Simulation summary

| Crystal | Symmetry | Case | Functional | Volume per atom [Å³ per atom] | experiment |
|---|---|---|---|---|---|
| GdRu₂Si₂ | No. 139 | - | r2SCAN | 16.7 | - |
| Zr3NiBi7 | Pnma | - | r2SCAN | 25.4 | - |
| Ni₃GeTe₂ | No. 194 | - | r²SCAN+rVV10 | 18.1 | - |
| TbAuZnAs₂ | No. 156 | - | r2SCAN | 21.0 | - |
| TiVO₄ | No. 12 | - | r2SCAN | 11.7 | - |
| ordered Hf₀.₈₇₅Zr₀.₁₂₅O₂ | No. 119 | - | r2SCAN | 11.1 | - |
| W₈Sb₁₆O₄₇S | No. 1 | - | HSEsol | 14.1 | - |
| ReRu₃Si₄ | No. 146 | NM calculation | r2SCAN | 13.2 | - |
| Pt₅Cd₃ | No. 123 | - | r2SCAN | 16.5 | - |
| LiVMoO₆ | No. 11 | - | r²SCAN+rVV10 | 11.4 | - |
| FeSbS | No. 14 | - | r²SCAN+rVV10 | 16.3 | volume = 16.63 Å³/atom (diffraction) |
| Nd₃TaN₄ | No. 15 | - | r2SCAN | 14.9 | - |
| RaIn2Te4 | I422 | - | r²SCAN+rVV10 | 38.9 | - |
| Pb11GdSbTe17 | P1 | - | r²SCAN+rVV10 | 33.4 | - |
| Gd5Si3O12N | P63/m | - | r2SCAN | 12.8 | - |
| Hf9Pd4Pt | P4/mmm | - | r2SCAN | 19.2 | - |